| formula | symmetry | system | observed | functional | remark | result |
|---|---|---|---|---|---|---|
| cadmium hafnate (CdHfO3) | R-3 | - | - | MACE-MPA-0 (machine-learned potential) | - | Voigt–Reuss–Hill shear modulus 41.14 GPa; modulus of elasticity (Hill average) 112.0 GPa; elastic stiffness coefficient c11 242.9 GPa; elastic stiffness coefficient c12 128.0 GPa; elastic stiffness coefficient c13 81.56 GPa; elastic stiffness coefficient c33 175.4 GPa |
| Y4InTe2S | I4/mmm | - | - | PET-OMat-S (machine-learned potential) | - | Voigt–Reuss–Hill shear modulus 29.87 GPa; modulus of elasticity (Hill average) 77.38 GPa; elastic stiffness coefficient c11 145.6 GPa; elastic stiffness coefficient c12 21.41 GPa; elastic stiffness coefficient c13 18.09 GPa; elastic stiffness coefficient c33 161.0 GPa |
| lead mercury telluride Pb3HgTe4 | P-1 | P-1-type ordering | - | GFN1-xTB (tight binding) | doubtful | Voigt–Reuss–Hill shear modulus 40.81 GPa; modulus of elasticity (Hill average) 105.7 GPa; maximum phonon frequency at Γ (simulation cell) 156.8 cm^-1; isotropic Poisson ratio (VRH) 0.295; longitudinal wave velocity of the polycrystalline aggregate 3.867 km s⁻¹; isotropic aggregate VS 2.085 km s⁻¹ |
| cadmium indium selenide (CdIn2Se4) | P-42m | - | - | r2SCAN | - | Voigt–Reuss–Hill shear modulus 16.92 GPa; modulus of elasticity (Hill average) 43.66 GPa; elastic stiffness coefficient c11 49.83 GPa; elastic stiffness coefficient c12 34.01 GPa; elastic stiffness coefficient c13 25.70 GPa |
| CO2 | P42/mnm | started as P42/mnm | CO2 (Pa-3): Poisson's ratio 0.26 (80 K); CO2 (solid, Pa-3): Young's modulus 13.12 GPa (80 K) | r²SCAN+rVV10 | - | Voigt–Reuss–Hill shear modulus 5.38 GPa; modulus of elasticity (Hill average) 13.88 GPa; energy per atom referenced to the Pbcn structure -4.79 meV atom⁻¹; isotropic Poisson ratio (VRH) 0.289 |
| iron lead germanide Fe5Pb2Ge | I4/mmm | - | - | SevenNet-0 (machine-learned potential) | - | Voigt–Reuss–Hill shear modulus 25.29 GPa; modulus of elasticity (Hill average) 70.75 GPa; elastic stiffness coefficient c11 137.7 GPa; elastic stiffness coefficient c12 96.23 GPa; elastic stiffness coefficient c13 113.7 GPa; elastic stiffness coefficient c33 125.9 GPa |
| indium gallium aluminum antimonide InGa3Al3Sb7 | R3m | - | - | PET-OMat-S+D3(BJ) (machine-learned potential) | - | Voigt–Reuss–Hill shear modulus 26.32 GPa; modulus of elasticity (Hill average) 67.12 GPa; elastic stiffness coefficient c11 89.36 GPa; elastic stiffness coefficient c12 32.54 GPa; elastic stiffness coefficient c13 26.59 GPa; elastic stiffness coefficient c33 98.08 GPa |
| silver aluminum gallium oxide Ag2AlGaO4 | P2/m | - | - | PBEsol | - | Voigt–Reuss–Hill shear modulus 56.38 GPa; modulus of elasticity (Hill average) 151.7 GPa; isotropic Poisson ratio (VRH) 0.345; longitudinal wave velocity of the polycrystalline aggregate 5.908 km s⁻¹; isotropic aggregate VS 2.872 km s⁻¹ |
| tantalum cobalt silicide TaCoSi | Pnma | - | - | PET-OMat-S (machine-learned potential) | - | Voigt–Reuss–Hill shear modulus 120.9 GPa; modulus of elasticity (Hill average) 307.2 GPa; isotropic Poisson ratio (VRH) 0.271; longitudinal wave velocity of the polycrystalline aggregate 5.877 km s⁻¹; isotropic aggregate VS 3.295 km s⁻¹; θD from elastic constants 460.6 K |
| W3Cu2Al4 | C2/m | - | - | PET-OMAD-S (machine-learned potential) | - | Voigt–Reuss–Hill shear modulus 76.99 GPa; modulus of elasticity (Hill average) 201.8 GPa; isotropic Poisson ratio (VRH) 0.310; longitudinal wave velocity of the polycrystalline aggregate 5.230 km s⁻¹; isotropic aggregate VS 2.743 km s⁻¹; θD from elastic constants 377.4 K |
| zinc aluminum hafnium nitride ZnAl2HfN4 | I-42m | - | - | optPBE-vdW | - | Voigt–Reuss–Hill shear modulus 74.10 GPa; modulus of elasticity (Hill average) 193.6 GPa; elastic stiffness coefficient c11 217.0 GPa; elastic stiffness coefficient c12 135.0 GPa; elastic stiffness coefficient c13 136.7 GPa |
| intermetallic Cr3FeAl4 | P4/mmm | - | - | MACE-MPA-0 (machine-learned potential) | not the ground state | Voigt–Reuss–Hill shear modulus 59.11 GPa; modulus of elasticity (Hill average) 149.7 GPa; elastic stiffness coefficient c11 133.8 GPa; elastic stiffness coefficient c12 83.16 GPa; elastic stiffness coefficient c13 96.23 GPa; elastic stiffness coefficient c33 149.6 GPa |
| HgCd3S3Te | R3m | - | - | r2SCAN | - | Voigt–Reuss–Hill shear modulus 15.07 GPa; modulus of elasticity (Hill average) 41.34 GPa; elastic stiffness coefficient c11 79.62 GPa; elastic stiffness coefficient c12 43.23 GPa; elastic stiffness coefficient c13 38.23 GPa; elastic stiffness coefficient c33 84.89 GPa |
| rubidium sodium manganese oxide RbNa2MnO4 | I-4 | - | - | PET-OMat-S (machine-learned potential) | - | Voigt–Reuss–Hill shear modulus 10.58 GPa; modulus of elasticity (Hill average) 29.13 GPa; elastic stiffness coefficient c11 53.39 GPa; elastic stiffness coefficient c12 25.06 GPa; elastic stiffness coefficient c13 34.79 GPa; elastic stiffness coefficient c33 65.67 GPa |
| indium niobium fluoride InNbF8 | Amm2 | - | - | PET-MAD-S 1.6+D3(BJ) (machine-learned potential) | - | Voigt–Reuss–Hill shear modulus 31.59 GPa; modulus of elasticity (Hill average) 77.21 GPa; isotropic Poisson ratio (VRH) 0.222; longitudinal wave velocity of the polycrystalline aggregate 4.270 km s⁻¹; isotropic aggregate VS 2.552 km s⁻¹; θD from elastic constants 364.1 K |
| SrLi2Pt | Cmcm | - | - | PET-OMat-S (machine-learned potential) | - | Voigt–Reuss–Hill shear modulus 20.13 GPa; modulus of elasticity (Hill average) 49.63 GPa; isotropic Poisson ratio (VRH) 0.233; longitudinal wave velocity of the polycrystalline aggregate 3.283 km s⁻¹; isotropic aggregate VS 1.937 km s⁻¹; θD from elastic constants 224.8 K |
| Ca2Cu4SiGeS8 | Amm2 | - | - | SevenNet-l3i5 (machine-learned potential) | - | Voigt–Reuss–Hill shear modulus 16.66 GPa; modulus of elasticity (Hill average) 45.67 GPa; isotropic Poisson ratio (VRH) 0.370; longitudinal wave velocity of the polycrystalline aggregate 4.782 km s⁻¹; isotropic aggregate VS 2.169 km s⁻¹; θD from elastic constants 267.1 K |
| Ge3Si3C4 | Imm2 | - | - | PET-OMat-S (machine-learned potential) | - | Voigt–Reuss–Hill shear modulus 92.14 GPa; modulus of elasticity (Hill average) 227.7 GPa; isotropic Poisson ratio (VRH) 0.235; theoretical Vickers hardness (Hv, empirical model) 13.91 GPa; longitudinal wave velocity of the polycrystalline aggregate 7.742 km s⁻¹; isotropic aggregate VS 4.554 km s⁻¹ |
| intermetallic ZrNbGa | I4/mmm | - | - | PET-OMAD-S (machine-learned potential) | - | Voigt–Reuss–Hill shear modulus 38.56 GPa; modulus of elasticity (Hill average) 104.7 GPa; elastic stiffness coefficient c11 143.1 GPa; elastic stiffness coefficient c12 130.9 GPa; elastic stiffness coefficient c13 80.57 GPa; elastic stiffness coefficient c33 233.4 GPa |
| CoCl3 | R-3 | - | - | rev-vdW-DF2 | - | Voigt–Reuss–Hill shear modulus 16.07 GPa; modulus of elasticity (Hill average) 40.57 GPa; elastic stiffness coefficient c11 95.16 GPa; elastic stiffness coefficient c12 26.04 GPa; elastic stiffness coefficient c13 8.19 GPa |
| intermetallic Hf2MoPb | P4/mmm | - | - | MACE-MPA-0 (machine-learned potential) | - | Voigt–Reuss–Hill shear modulus 33.32 GPa; modulus of elasticity (Hill average) 90.33 GPa; elastic stiffness coefficient c11 204.0 GPa; elastic stiffness coefficient c12 87.44 GPa; elastic stiffness coefficient c13 99.60 GPa; elastic stiffness coefficient c33 90.99 GPa |
| francium silver copper selenide FrAg2CuSe2 | C2/m | - | - | PET-MAD-S 1.6 (machine-learned potential) | doubtful: it relaxed to a cell whose proportions differ from the given one's by over 8% | Voigt–Reuss–Hill shear modulus 6.54 GPa; modulus of elasticity (Hill average) 16.86 GPa; isotropic Poisson ratio (VRH) 0.289; longitudinal wave velocity of the polycrystalline aggregate 1.994 km s⁻¹; isotropic aggregate VS 1.087 km s⁻¹; θD from elastic constants 112.5 K |
| ordered ZnS0.5Se0.5 | P3m1 | - | - | Stillinger-Weber (force field) | - | Voigt–Reuss–Hill shear modulus 34.32 GPa; modulus of elasticity (Hill average) 90.56 GPa; elastic stiffness coefficient c11 122.3 GPa; elastic stiffness coefficient c12 61.28 GPa; elastic stiffness coefficient c13 59.56 GPa; elastic stiffness coefficient c33 150.2 GPa |
| intermetallic Fr3RbAg4 | Pmmm | - | - | PET-MAD-S 1.6 (machine-learned potential) | - | Voigt–Reuss–Hill shear modulus 5.64 GPa; modulus of elasticity (Hill average) 14.98 GPa; isotropic Poisson ratio (VRH) 0.327; longitudinal wave velocity of the polycrystalline aggregate 1.981 km s⁻¹; isotropic aggregate VS 1.005 km s⁻¹; θD from elastic constants 94.94 K |